With mBEEF, we obtain for Ir4N (space group Pm-3m, no. 221) a volume of 12.8 Å³/atom.
Calculations on Ta4GeSn3 (space group P-43m, no. 215) with rev-vdW-DF2 yield a volume of 29.8 Å³/atom.
Calculations on AlIn2As2Sb (space group I-4m2, no. 119) (under 1.5 GPa) with r2SCAN+D3(BJ) yield a volume of 27.4 Å³/atom.
Calculations on RuPtGaAl (space group F-43m) with r2SCAN yield a volume of 13.7 Å³/atom.
Measurements on Ti (P63/mmc) find a volume of 17.66 Å³/atom (diffraction). Calculations on Ti (space group Pm-3n, no. 223) with r2SCAN yield a volume of 17.8 Å³/atom.
With LDA, we obtain for tetragonal WBaO4 a volume of 15.9 Å³/atom.
With LDA, we obtain for TlMgYCl6 (space group P312) a volume of 27.2 Å³/atom.
Calculations on Al2In2As3Sb (space group R3m, no. 160) (uniaxially strained by +2% along [1-100]) with PET-OMat-S (machine-learned potential) yield a volume of 28.2 Å³/atom.
With r2SCAN, we obtain for AlIn4P4As (space group Imm2, no. 44) a volume of 25.1 Å³/atom.
With HSE06, we obtain for RuNb3 (space group P4/mmm, no. 123) a volume of 16.6 Å³/atom.
With r2SCAN, we obtain for GaB2 (space group P6/mmm, no. 191) a volume of 9.3 Å³/atom.
With MS0, we obtain for NbTaN2 (space group Cmc21, no. 36) a volume of 10.7 Å³/atom.
As measured, TaNi3 (Pmmn) has a volume of 12.22 Å³/atom (diffraction). Calculations on TaNi3 (space group P63/mmc) with r2SCAN+rVV10 yield a volume of 11.9 Å³/atom.
With PET-OMAD-S (machine-learned potential), we obtain for SnGe2Si2C (space group P1) a volume of 18.9 Å³/atom.
Calculations on HfCu5Al4 (space group P4/mmm) with r2SCAN yield a volume of 13.6 Å³/atom.
Calculations on Ga4V2Hf (space group I4/mmm, no. 139) with SG4 yield a volume of 14.9 Å³/atom.
With r2SCAN+rVV10, we obtain for Pt2Mo-type Ni2Mo a volume of 11.9 Å³/atom.
With rSCAN, we obtain for Mg3NSb (space group Pm-3m) a volume of 16.4 Å³/atom.
With r2SCAN0, we obtain for ZrHf2S6 (space group Cm, no. 8) (uniaxially strained by +1% along [100]) a volume of 22.7 Å³/atom.
Calculations on Rb3ClIBr (space group Imm2) with MS1 yield a volume of 44.4 Å³/atom.
Calculations on IrLiSe2 (space group R-3m, no. 166) (-1.5% biaxial strain parallel to (11-20)) with LDA yield a volume of 17.2 Å³/atom.
With N12, we obtain for HfTa2Mo (space group P4/mmm) a volume of 17.9 Å³/atom.
Calculations on ZnMg2O3 (space group I4/mmm, no. 139) (uniaxially strained by +0.8% along [001]) with PET-OMat-S+D3(BJ) (machine-learned potential) yield a volume of 9.6 Å³/atom.
Calculations on OsSrCs2O6 (space group Fm-3m, no. 225) with r2SCAN yield a volume of 16.9 Å³/atom.